Simulation summary

GW (G0W0@PBE) gives InScN2 (P3m1) a calculated minimum direct band gap of 2.312 eV.
As measured, SZn (zincblende, F-43m) at ambient pressure has a band gap of 3.66 eV (300 K, direct). GW (G0W0@PBE) predicts that sphalerite (SZn) (P = 4 GPa) has a calculated minimum direct band gap of 3.349 eV.
revPBE gives scandium aluminum oxide (ScAlO3) (R3c, no. 161) (in the unit cell of GaAlO3) a calculated minimum direct band gap of 5.078 eV.
HSE06@PBE gives strontium sulfide (SrS2) (I4/mcm, no. 140) a calculated minimum direct band gap of 2.942 eV.
PBEsol predicts that CaSrTi2O6 (Amm2) has a calculated minimum direct band gap of 2.466 eV.
PBE gives Ge2Si (C2/m) (at 2 GPa) a calculated minimum direct band gap of 0.979 eV.
HSE06 predicts that bismuth gallium aluminum antimonide (BiGaAl2Sb4) (P-4m2, no. 115) (in the unit cell of InGaAl2Sb4) has a calculated minimum direct band gap of 0.683 eV.
HSE06@PBE gives nitratine (NaNO3) (R-3c) (+0.75% biaxial strain in the (0001) plane) a calculated minimum direct band gap of 5.459 eV.
PBE predicts that a sheet of Re2HfMoS4Se4 has a calculated minimum direct band gap of 0.819 eV.
Experimentally, Si3N4 (P31c) has an optical gap of 5.6 eV (powder, diffuse reflectance edge). HSEsol predicts that α-Si3N4 (P31c) has a calculated minimum direct band gap of 6.020 eV.
PBEsol gives a 2D form of GeS8Sn3 a calculated minimum direct band gap of 1.188 eV.
When unstrained SnBr2 (Pnma) is measured, the band gap is 3.4 eV (powder, 300 K, diffuse reflectance). rev-vdW-DF2 gives tin bromide (SnBr2) (Pnma, no. 62) (-1.2% (001) biaxial strain) a calculated minimum direct band gap of 2.379 eV.